Crystal & Space group & Case & Method & Average volume per atom [A^3/atom] & experimental value \\
\hline
CsRbPdBr₅F & Imm2, No. 44 & - & rev-vdW-DF2 & 31.3 & - \\
NbSSe & R3m, No. 160 & - & PBE+D3(BJ) & 19.7 & - \\
magnesium orthosilicate (Mg₂SiO₄) & C2/m, No. 12 & at 7.5 GPa & DFT (r2SCAN) & 10.0 & Mg2SiO4 (Pnma) at ambient pressure: volume = 10.37 Å³/atom (295 K, diffraction) \\
orthorhombic dimolybdenum carbide & - & - & DFT-PBE & 12.5 & - \\
ordered W₀.₂₅Mo₀.₇₅Se₀.₂₅Te₁.₇₅ & Pm, No. 6 & +1% uniaxial strain along [100] & PBE+D3(BJ) & 23.9 & - \\
CuAu-ordered InGaP2 & P-4m2 & +2% biaxial strain in the (001) plane & GFN1-xTB (tight binding) & 24.5 & - \\
Sn9Si3O16 & C222 & -3% biaxial strain in the (001) plane & DFT-PBEsol & 13.6 & - \\
NiAs-type scandium monotelluride & - & - & PET-MAD-S 1.6 (machine-learned potential) & 25.8 & - \\